Calculated properties

| crystal | symmetry | system | method | result | experiment |
|---|---|---|---|---|---|
| wurtzite ZnS | - | (10$\bar{1}$0) in-plane biaxial strain of +1% | PET-OMAD-S (machine-learned potential) | average κ$_{L}$ at room temperature 38.03 W/mK; lattice contribution to the thermal conductivity normal to the c axis at room temperature 37.64 W/mK; κ$_{L}$ along the c axis at room temperature 38.79 W/mK; κ$_{l}$,avg (300 K, no isotope scattering) 42.67 W/mK | unstrained ZnS (F-43m): thermal conductivity 27 W/(m K) (300 K); unstrained ZnS (cubic, F-43m): thermal conductivity 0.27 W/(cm K) (300 K); unstrained ZnS (wurtzite, P63mc): thermal conductivity 27 W/(m K) (in the basal plane) |
| In$_{2}$NaCl$_{3}$ | No. 71 | - | PBEsol | conduction-band effective mass 0.41 m0 | - |
| In$_{2}$Ba | No. 194 | - | MACE-MPA-0 (machine-learned potential) | G$_{H}$ 26.06 GPa; isotropic Young's modulus in the Voigt–Reuss–Hill (VRH) scheme 60.49 GPa; elastic tensor component C$_{11}$ 64.34 GPa; elastic tensor component C$_{12}$ 22.06 GPa; elastic tensor component C$_{13}$ 13.89 GPa; elastic tensor component C$_{33}$ 45.26 GPa | - |
| AgZr$_{3}$ | No. 223 | - | r2SCAN-L | formation energy 0.02 eV/atom | - |